Simulation summary

formula  space group  case  theory  remark  result  expt.
MgCd$_2$Te$_3$  Imm2  temperature: 600, bands: hse06, carriers: electrons, doping: 19  perturbation theory (r2SCAN)  -  electronic permittivity, as AMSET was given it 6.4  -
CdAlAsSe  R3m  temperature: 300, bands: hse06, carriers: electrons, doping: 19  strained cells' levels (r2SCAN, without spin-orbit coupling)  -  electrons' deformation potential 5.6 eV  -
Ni$_2$ZnSi$_2$  P$\bar{3}$m1  -  r2SCAN, for the best-conducting or the mean polarisation  above a zero of ε1 at 1.24 eV that is too damped to count  energy of the lowest plasmon for the best-conducting or the mean polarisation 18.80 eV  -
Ti$_7$Ni$_6$(10$\bar{1}$4) slab  R$\bar{3}$m  -  r²SCAN  -  work function 3.77 eV  -
orthorhombic lutetium orthoaluminate  -  temperature: 300, mass of: Lu, mass: 40.0  Boltzmann equation in r2SCAN, with Lu's mass set to 40  -  mean lattice thermal conductivity at 300 K by the Boltzmann equation in r2SCAN, with one element's mass changed 13.58 W/(m K); lattice thermal conductivity in its best direction at 300 K by the Boltzmann equation in r2SCAN, with one element's mass changed 14.44 W/(m K); lattice thermal conductivity in its worst direction at 300 K by the Boltzmann equation in r2SCAN, with one element's mass changed 12.28 W/(m K); ratio of the best direction's lattice thermal conductivity to the worst's at 300 K by the Boltzmann equation in r2SCAN, with one element's mass changed 1.18; mean lattice thermal conductivity with one isotope of each element at 300 K by the Boltzmann equation in r2SCAN, with one element's mass changed 13.62 W/(m K); mean width of the phonons, as a share of their frequency, at 300 K by the Boltzmann equation in r2SCAN, with one element's mass changed 1.00 %  -
LaNiZn$_{11}$  C2/m  -  r²SCAN  -  bulk modulus 94 GPa  -
orthorhombic germanium(II) sulfide  Pnma  -  strained cells' stresses (r2SCAN+rVV10)  -  longitudinal modulus, as AMSET was given it 62 GPa  -
HfZr$_4$N  C2/c  -  anisotropic Eliashberg theory in r2SCAN  -  superconducting temperature by anisotropic Eliashberg theory in r2SCAN 0.2 K  -
Mg$_5$Se$_4$S  Cmc2$_1$  -  HSEsol  -  volume 25.1 Å³ per atom  -
Sc3MgRu2  P4/mmm  -  r²SCAN  -  mean ε2 of the transitions between bands from 800 to 2500 nm 27.5; mean absorption of a small sphere in water from 700 to 1350 nm 7.3 μm² per μm³; mean absorption of a small sphere in water from 400 to 700 nm 16.6 μm² per μm³  -
Ti5CN4  C2/m  -  r²SCAN  -  density 5.31 g/cm³; energy above competing phases 2 meV/atom; cohesive energy 6.79 eV/atom; states at Fermi level 0.33 per eV per atom  -
chalcopyrite lithium indium ditelluride  -  -  r²SCAN  -  volume 33.4 Å³ per atom  -
BaLaO  P4/nmm  compare: mixture  RPBE  -  band gap in RPBE 0.00 eV  -
CdAlSbTe  Pmm2  -  r²SCAN  -  electronic permittivity by r2SCAN 9.33  -
SrY2O4  Pnma  -  r²SCAN  -  lattice thermal conductivity along a at 300 K by the Boltzmann equation in r2SCAN 3.10 W/(m K); lattice thermal conductivity along b at 300 K by the Boltzmann equation in r2SCAN 7.11 W/(m K); lattice thermal conductivity along c at 300 K by the Boltzmann equation in r2SCAN 2.92 W/(m K); free path beyond which half of the heat is carried at 300 K by the Boltzmann equation in r2SCAN 20.2 nm; mean lattice thermal conductivity with one isotope of each element at 300 K by the Boltzmann equation in r2SCAN 4.39 W/(m K); share of the heat-carrying phonons' scattering that is by four-phonon collisions at 300 K by the Boltzmann equation in r2SCAN 11.5 %  thermal conductivity = 7.6 W/(m K) (polycrystal, 300 K, 98.8% dense, laser flash), thermal conductivity = 7.6 W/(m K) (polycrystal, 99% dense, 300 K, laser flash with DSC heat capacity)
La$_4$Te$_3$S(110) slab  Pm$\bar{3}$m  -  r2SCAN+rVV10  -  surface energy 0.76 J/m²  -